With MGGAC, we obtain for FeCoNiAl (F-43m) a N(E) within ~0.4 eV of EF of 0.591 states/eV per atom, a DOS spin polarization near EF of -56.25 % and a maximum site-projected spin moment of 3.195 Bohr magnetons.
With HSE, we obtain for the (100) tetragonal BaAu3Si surface (I4mm) (9.3 Å thick layer) a work function φ of 3.52 eV.
With r²SCAN, we obtain for the (110) surface of ZnAl (P4/mmm) (11.9 Å film) a surface energy per unit area of 1.03 J m-2.
With r²SCAN+SOC, we obtain for a neutral Au vacancy in Y2AuCuSi2 (P-6m2) (24-atom cell, from the pure elements) a formation energy E_f of 2.03 eV.
With HSE, we obtain for neutral antisite scandium on the tin sublattice (site 2 of 2) in monoclinic ScAgSn2Se4 (P2/m) (supercell of 32 atoms) a computed widest band gap in the vicinity of the Fermi level of 1.000 eV and a computed gap between the highest occupied and lowest unoccupied levels of 0.000 eV.
With HISS, we obtain for the (010) surface of In5P2As2Sb (Cm) (8.6 Å film) a computed bandgap of 1.89 eV.
With OFR2, we obtain for substitutional iron on the cobalt site in cubic MgLa4Co (F-43m) (site fraction 1/4) a N(E) within ~0.4 eV of EF of 1.151 states/eV per atom.
Calculations on neutral antisite manganese on the germanium sublattice in tetragonal Mn2CuGe (P4/mmm) (supercell of 32 atoms) with PBEsol+DMFT yield a largest long-lived d-shell local moment in the paramagnetic state of 3.429 Bohr magnetons and a max. d-shell μ_inst of 3.620 Bohr magnetons.
When TaB (Cmcm) is measured, the volume is 11.21 Å³/atom (diffraction). With PET-OMat-S (machine-learned potential), we obtain for TaB (Fm-3m) a V/N of 12.1 Å^3/atom.
Calculations on the (11-20) beta-Nb2C surface (P-31m) (5.4 Å thick layer) with HSE (remark: doubtful: it includes the strain energy of another functional's geometry) yield a surface energy per unit area of 3.46 J m-2.
Calculations on the (100) tetragonal Ti2RhSi2 surface (P4/mbm) (9.1 Å thick layer) with HSE yield a work function φ of 4.16 eV.
Calculations on a sheet of monoclinic NbMoSe4 (C2/m) (number of layers: 2) with rVV10 yield a work function φ of 5.63 eV.